DFT results

We ran r2SCAN+U on Rb2ScPu3O12 (C2/m) and found that its mean atomic volume is 17.8 Å³/atom. When Am5LaN6 (C2/m, monoclinic) is calculated with r²SCAN, the mean atomic volume is 16.1 Å³/atom. We ran r²SCAN on Mn2VAs4 (C2/m, monoclinic) and found that its mean atomic volume is 17.8 Å³/atom. When InZn2Ni (Cmcm, orthorhombic) is calculated with r²SCAN, the mean atomic volume is 15.7 Å³/atom. We ran r²SCAN on SrPd2Si2 (Fddd) and found that its mean atomic volume is 19.8 Å³/atom. When Sn4AuTe2Se (P2/m, monoclinic) is calculated with r2SCAN+rVV10, the mean atomic volume is 27.3 Å³/atom. Experimentally, Ge (Fd-3m) has a volume of 22.63 Å³/atom (298 K, diffraction). We ran r²SCAN on Ge (I4/mmm, tetragonal) and found that its mean atomic volume is 24.2 Å³/atom. We ran r2SCAN+rVV10 on Bi2Sc2Ba2P (I4/mmm, tetragonal) and found that its mean atomic volume is 31.9 Å³/atom. When Y6GeSe3S2 (C2/m, monoclinic) is calculated with r²SCAN, the mean atomic volume is 23.4 Å³/atom. We ran r²SCAN on LiSr2C3H (P4/mbm, tetragonal) and found that its mean atomic volume is 14.6 Å³/atom. When Cu4La3SrO10 (Pm, monoclinic) is calculated with r²SCAN, the mean atomic volume is 12.3 Å³/atom. We ran r2SCAN+rVV10 on SrP4 (P21/c) and found that its mean atomic volume is 25.1 Å³/atom.